Simulation summary

| Formula | Symmetry | System | Functional | Remark | Result | measured |
|---|---|---|---|---|---|---|
| Ag$_{32}$RhSn$_7$Se$_{32}$ | Cm, monoclinic | - | r2SCAN+rVV10 | - | calculated E$_{gap}$ 0.14 eV | - |
| Nb4InC2As | P-6m2 | - | r2SCAN meta-GGA | - | calculated density 8.02 g/cm^3; energy relative to competing phases 12 meV/atom; cohesive energy 6.40 eV per atom; Fermi-level density of states 0.42 per eV per atom | - |
| Al$_{17}$O$_{21}$N$_3$ | P1, triclinic | - | HSE06 hybrid DFT | - | calculated E$_{gap}$ 5.87 eV | - |
| MgAgAs-type LuPtSb | - | - | r2SCAN+rVV10 | - | calculated density 12.08 g/cm^3; energy relative to competing phases -206 meV/atom; cohesive energy 5.80 eV per atom | - |
| BaGaSiH | P3m1, trigonal | - | r2SCAN meta-GGA | - | ΔH$_f$ -0.53 eV per atom | - |
| Zr$_2$Co$_{17}$ | P6$_3$/mmc, hexagonal | - | r2SCAN meta-GGA | - | maximum on-site magnetic moment 1.89 μB; magnetisation μ$_{0M}$ 1.40 T; abs(P(E$_F$)) 52 %; E(lowest non-FM order) − E(FM) 90 meV per magnetic atom | - |
| Sm4O4Se3 | Amm2 | - | r2SCAN+rVV10 | - | volume 19.1 A^3/atom | volume 19.02 Å³/atom (293 K, diffraction) |
| chalcopyrite ZnGeP2 | I-42d | In on Zn's site | a hydrogen-like model (on r2SCAN's band mass) | a hydrogen-like estimate | donor energy level below the bottom of the conduction band 0.03 eV; depth of the defect's deepest level from the nearer band edge 0.03 eV | - |
| Cr2VO6 | P42/mnm | - | r2SCAN meta-GGA | - | particle elongation (Gibbs–Wulff construction) 1.55; flatness of the Wulff construction 1; dominant facet family's share of the equilibrium crystal shape (ECS) area 53 %; mean specific surface energy of the Wulff polyhedron 0.97 J/m^2; formation energy of a 5-nanometer particle -2.284 eV per atom; ECS sphericity 0.91 | - |
| AgZn2AlO4 | I-42m | - | r2SCAN meta-GGA | - | volume 12.1 A^3/atom | - |
| ZrFeCo | Imma, orthorhombic | (112) facet | r2SCAN meta-GGA | - | surface energy γ 2.39 J/m^2 | - |
| Y$_7$V$_8$MoO$_{32}$ | C2, monoclinic | (010) facet | r2SCAN meta-GGA | - | surface energy γ 0.67 J/m^2 | - |
| Cu$_2$GeTe$_2$S | Imm2, orthorhombic | (100) facet | r2SCAN+rVV10 | - | surface energy γ 0.49 J/m^2 | - |
| Na$_6$LiBa$_2$ | P-3m1, trigonal | (02-21) facet | r2SCAN+rVV10 | - | surface energy γ 0.32 J/m^2 | - |
| lithium scandate (LiScO$_2$) | I4$_1$/amd, tetragonal | - | DD-r2SCANH | - | difference between the lowest direct and fundamental band gaps (E$_{dir}$ − E$_g$) in DD-r2SCANH 0.02 eV | - |
| ZrCoP | Pnma, orthorhombic | - | r2SCAN+rVV10 | - | magnetic moment 0.00 μB per atom | - |